Simulation summary

| compound | space group | system | method | result | experimental value |
|---|---|---|---|---|---|
| Rh8Sn(001) slab | #139 | 7.7 Å thick film | DFT (PBEsol) | surface energy σ 2.46 J m-2 | - |
| Y4CoPd | #15 | - | SevenNet-l3i5 (machine-learned potential) | frequency of the lowest Γ-point optical mode (negative values denote imaginary frequencies) 26.19 cm^-1 | - |
| Ta3W5C3N5 | Pm | neutral N vacancy (site 3 of 5), 32-atom cell, from the pure elements | r²SCAN+SOC | defect formation energy 1.79 eV | - |
| LaSbO2Te | #107 | - | DFT (r2SCAN) | theoretical band gap 1.03 eV | - |
| RbAg3Te2 | #12 | - | DFT (PBEsol) | unit-cell edge length a 17.22 Å; unit cell dimension b 4.517 Å; c-axis lattice parameter 9.168 Å; ρ 6.709 g/cc; mean nearest-neighbour distance 2.901 Å; angle between the a and c axes of the conventional cell 112.7 deg | a = 17.546, b = 4.617, c = 9.165 Å (single crystal, single-crystal X-ray diffraction, on the paper's own axes) |
| BaGdO3 | #167 | - | MACE-MPA-0 (machine-learned potential) | frequency of the lowest Γ-point optical mode (negative values denote imaginary frequencies) -25.73 cm^-1 | - |
| LiSnS2(11-20) slab | #166 | 9.4 Å thick film | DFT (r2SCAN) | mean nearest-neighbour distance 2.515 Å; distance between the top and bottom atomic planes of the slab 7.789 Å; shortest interatomic distance 2.430 Å | - |
| Zr2AlN(11-20) slab | #166 | 4.8 Å thick film | optB88-vdW | WF 3.13 eV | - |
| Zr2AuB2 | Cmmm | (110) surface, 9.1 Å film | DFT (r2SCAN) | theoretical band gap 0.00 eV | - |
| Mg2PdAu8 | C2/m | (001) surface, 6.2 Å film | r²SCAN+rVV10 | electronic density of states near the Fermi level (within about 0.2 eV) 0.338 states/eV per atom | - |
| CoPt4Ni(110) slab | #123 | 3.8 Å thick film | PBEsol+DMFT | largest long-lived d-shell local moment in the paramagnetic state 1.780 Bohr magnetons; maximum instantaneous local moment of a d shell 1.974 Bohr magnetons; QP mass enhancement 3.148 | - |
| BaSr2S3 | #164 | - | DFT (r2SCAN) | unit-cell edge length a 4.359 Å; c-axis lattice parameter 10.71 Å | - |
| Hf2Zr5TaN8 | #1 | nitrogen-site carbon (C_N) (site 8 of 8), 1 out of 16 | BEEF-vdW | electronic density of states near the Fermi level (within about 0.4 eV) 0.278 states/eV per atom | - |
| Ca3N | #193 | neutral hydrogen interstitial (H_i), periodic cell with 24 atoms | DFT-LDA | electronic density of states near the Fermi level (within about 0.4 eV) 0.522 states/eV per atom | - |
| anatase TiO2 | I41/amd | (110) surface, 4.0 Å film | DFT-LDA | CBM depth below vacuum 4.42 eV | TiO2 (anatase, I41/amd): electron affinity = 4.2 eV |
| FeAl | Pm-3m | Ir substituting for Fe, 1 in 16 | DFT (PBEsol) | electronic density of states near the Fermi level (within about 0.4 eV) 1.086 states/eV per atom; degree of spin polarisation around E_F -56.01 %; total spin moment per cell 9.745 Bohr magnetons; highest spin magnetic moment among all atomic sites 0.881 Bohr magnetons | - |